DFT results

- Ir$_{3}$Pt (Pm-3m): DFT (r2SCAN) (remark: doubtful) mean Fermi speed 4.719 10⁵ m/s
- HfSi$_{5}$N$_{8}$ (R-3m): PET-OMat-S (machine-learned potential) volume per atom 9.4 Å3/atom
- SnMgO$_{2}$, 2D sheet, -2% equibiaxial in-plane strain: DFT (r2SCAN) strain energy E$_{s}$ 4.007 meV per atom, mean normal membrane stress (tension positive) -2.043 N/m
- Cs2SnBr4Cl2 (I4/mmm): MACE-MPA-0 (machine-learned potential) lowest zone-center optical phonon frequency (negative if imaginary) 27.16 cm-1
- Ga$_{2}$Al$_{3}$As$_{4}$Bi (R3m): PBE+D3(BJ) formation enthalpy -0.26 eV atom⁻¹
- HfZrTa$_{2}$O$_{8}$ (Pm), -4.5% uniaxial deformation along [100], cell otherwise fixed: PET-MAD-S 1.6 (machine-learned potential) strain energy E$_{s}$ 27.52 meV per atom, uniaxial normal stress (compression negative) -18.23 GPa
- Ti$_{3}$V$_{3}$GeSi$_{2}$ (P-62m): MACE-MPA-0 (machine-learned potential) (remark: without LO-TO splitting) highest optical phonon frequency at Γ 366 cm-1
- AgNdO$_{2}$ (I4$_{1}$/amd): MACE-MPA-0 (machine-learned potential) (remark: without LO-TO splitting) highest optical phonon frequency at Γ 350 cm-1
- ordered Mg$_{0.2}$Zn$_{0.8}$O (P3m1), P3m1 chemical order, 10% hetero-pairs: DFT-PBEsol E$_{rel}$ (reference: P3m1 ordering, 20% unlike pairs) 1.494 meV per atom
- α-KBH$_{4}$ (F-43m), uniaxial strain ∥ [110]: -1%: DFT (r2SCAN) volume per atom 12.0 Å3/atom; vs experiment: unstrained KBH4 (P42/nmc): volume = 12.01 Å³/atom (diffraction)
- VWS2Te2, two-dimensional crystal, on the lattice of WMoS2Te2: DFT (LDA) (remark: doubtful) work function 4.87 eV
- CsSnClI$_{2}$ (Pmmm), uniaxial strain ∥ [010]: -1.5%: DFT-PBE volume per atom 43.5 Å3/atom
- Hf$_{4}$SSe$_{6}$Te (Pm), +2.4% biaxial strain in (001), no Poisson relaxation: PBE0 calculated minimum direct band gap 1.350 eV
- ordered Mg$_{0.375}$Zn$_{0.625}$O (P3m1), uniaxial strain ∥ [1-100]: +1%: DFT-PBEsol strain averaged over the two transverse directions -0.371 %
- CuPt-ordered Ga$_{0.5}$Al$_{0.5}$As: GFN1-xTB (tight binding) lowest zone-center optical phonon frequency (negative if imaginary) 43.94 cm-1
- InAl$_{2}$N$_{2}$As (P3m1): PET-OMat-S (machine-learned potential) elastic stiffness c44 1.50 GPa
- AlGaP2 (P3m1): r²SCAN+rVV10 volume per atom 20.3 Å3/atom
- Cd$_{3}$SeTe$_{2}$ (P3m1), uniaxial strain ∥ [0001]: -1%: HSE06@PBE calculated minimum direct band gap 0.955 eV
- PtPdSi2 (Cc): MACE-MPA-0 (machine-learned potential) modulus of rigidity (Hill average) 64.10 GPa, VRH-averaged elastic modulus E 170.4 GPa
- ordered Sc$_{0.75}$Al$_{0.25}$N (C2/m): DFT-PBE lattice parameter a 10.33 Å, cell parameter along the b axis 3.120 Å, c-axis lattice parameter 5.427 Å, ρ 4.195 g cm⁻³, average nearest-neighbor distance 2.175 Å, lattice angle β of the conventional cell 99.53 °
- In$_{2}$BP$_{2}$Sb (I4mm): PET-OMat-S (machine-learned potential) lowest zone-center optical phonon frequency (negative if imaginary) -137.5 cm-1
- RuIrCo2 (C2/m), -1.6% uniaxial strain along [010]: DFT-PBE lattice parameter a 8.514 Å, cell parameter along the b axis 2.596 Å, c-axis lattice parameter 4.601 Å, ρ 13.63 g cm⁻³, average nearest-neighbor distance 2.580 Å, smallest first-neighbour distance of cobalt 2.576 Å
- ordered Ge$_{0.25}$Si$_{0.75}$ (P3m1), biaxial ε$_{∥}$ = -2.4%, (0001) plane: Tersoff (force field) volume per atom 19.9 Å3/atom
- Zn$_{3}$CdS$_{3}$Se (Amm2): DFT (LDA) modulus of rigidity (Hill average) 28.86 GPa, VRH-averaged elastic modulus E 76.77 GPa, Poisson's ratio (Hill) 0.330, isotropic aggregate V$_{P}$ 4.852 km/s, transverse wave speed c$_{T}$ in a polycrystalline solid 2.444 km/s